At the PBEsol+DMFT level, CrRu5 (space group Cmmm) shows a largest persistent d-electron local moment in the paramagnet of 0.559 μ_B, a max. instantaneous d moment of 2.139 μ_B and a mass enhancement m*/m of 1.304.
At the optPBE-vdW level, Pb4SnSe2Te3 (space group R-3m, rhombohedral) shows a calculated energy band gap of 0.54 eV.
According to DFT-PBEsol, Sc2ZrNiCu2Al3 (space group Amm2, orthorhombic) has a Debye temperature from elastic wave velocities of 436.7 K.
According to DFT-PBEsol, TiO2 (space group P6222, hexagonal) has a volume of 19.6 Å3/atom. In experiments on TiO2 (P42/mnm), the volume is 10.41 Å³/atom (diffraction).
At the PBEsol+DMFT level, LaMn2Si2N (space group Cmmm, orthorhombic) shows a calculated energy band gap of 0.00 eV.
At the SOGGA level, SmSF (space group R-3m, rhombohedral) (remark: doubtful: it includes the strain energy of another functional's geometry) shows a heat of formation of -2.61 eV/atom.
At the vdW-DF-C09 level, GeBi2Te4 (space group R-3m) (+1% biaxial strain in the (10-10) plane) shows a directionally averaged hole effective mass (harmonic mean) of 0.069 mₑ, an energy difference ΔE with respect to the unstrained lattice of 1.407 meV per atom and a mean in-plane normal stress in the tension-positive convention of 0.684 GPa.
According to PBEsol+DMFT, Ag5NiSn2 (space group R3m, rhombohedral) has a largest persistent d-electron local moment in the paramagnet of 0.105 μ_B, a max. instantaneous d moment of 0.943 μ_B and a mass enhancement m*/m of 1.212.